DFT results

crystal; symmetry; system; theory; remark; result; lab value
WMoRu6; P-6m2; ε_biax = +3% in the (0001) plane, all other strains zero; PBE; -; density of states N(E) averaged over approximately EF ± 0.2 eV 1.081 states/eV per atom; -
InGaTe2; -; two-dimensional crystal; PBE; -; average two-dimensional elastic modulus E2D 44.54 N/m; -
HfZr3N4; P4/mmm; -; PBE; -; volume per atom 12.0 Å³ per atom; -
VSiC2; P3m1; -; PBE; without LO-TO splitting; highest phonon wavenumber at q = 0 (without LO–TO splitting) 787 cm⁻¹; -
TaNbSb2; P1; ordering with P1 symmetry, 69% of pairs unlike; PET-OMAD-S (machine-learned potential); -; "G_Hill 65.50 GPa; modulus of elasticity (Hill average) 170.0 GPa; ω_max(Γ) of the simulation cell 254.1 cm⁻¹; energy relative to the Imm2 ordering 0.692 meV per atom; ν_VRH 0.298; longitudinal sound velocity vl (polycrystalline) 4.686 km/s"; -
Au; Fm-3m; -; BLYP; -; "density of states N(E) averaged over approximately EF ± 0.2 eV 0.305 states/eV per atom; Fermi velocity averaged over the Fermi surface 13.11 10⁵ m/s; G_Hill 7.20 GPa; modulus of elasticity (Hill average) 21.11 GPa; elastic tensor component C11 111.0 GPa; elastic tensor component C12 100.2 GPa"; shear modulus = 27.8 GPa (298 K), Young's modulus = 74.5 GPa (electrodeposit), C11 = 194 GPa (single crystal), C12 = 166 GPa (single crystal)
orthorhombic SiS2; -; -; PBE+D3; -; volume per atom 24.5 Å³ per atom; volume = 24.96 Å³/atom (diffraction)
Mg2Zn3S4Se; R3m; (0001) in-plane biaxial strain of +1.5%; PBEsol; -; electron band mass 0.17 m_e; -
Mg2SSe; R3m; -; PBE; -; energy relative to the P-4m2 ordering 2.240 meV per atom; -
KNaMnF4; Amm2; -; r2SCAN; -; largest local magnetic moment (spin contribution) 4.146 μ_B; -
CuPt-type InGaP2; -; ε = +1.5% along [0001], all other strain components zero; PBEsol; -; lowest optical phonon frequency at Γ (imaginary shown as negative) 65.33 cm⁻¹; -
TaMo5N6; P-6m2; -; PBE; -; heat of formation -0.44 eV/atom; -
Ge2As2Te5; P-3m1; +2% uniaxial strain along [11-20]; rev-vdW-DF2; -; "strain energy 2.323 meV per atom; applied uniaxial stress (σ > 0 for tension) 1.341 GPa"; -
TiSnSi2O8; Pm; -; MACE-MPA-0 (machine-learned potential); -; "G_Hill 132.6 GPa; modulus of elasticity (Hill average) 332.0 GPa; ν_VRH 0.252; longitudinal sound velocity vl (polycrystalline) 8.971 km/s; transverse acoustic velocity vT in polycrystalline form 5.165 km/s; elastic Debye temperature θD 798.9 K"; -
CoPtNi2Si4; Pm; -; SevenNet-l3i5 (machine-learned potential); -; lowest optical phonon frequency at Γ (imaginary shown as negative) 94.84 cm⁻¹; -
cubic perovskite BaTiO3; -; -2% uniaxial deformation along [001]; LDA; -; "strain energy 4.811 meV per atom; applied uniaxial stress (σ > 0 for tension) -6.206 GPa"; -